Computed values

ordered In0.5Ga0.5N (space group P4/mmm), at p = 5 GPa / TPSS / calculated band gap 0.00 eV [experiment: In0.5Ga0.5N (alloy, wurtzite, P63mc): band gap = 1.75 eV (film, 295 K, optical absorption)]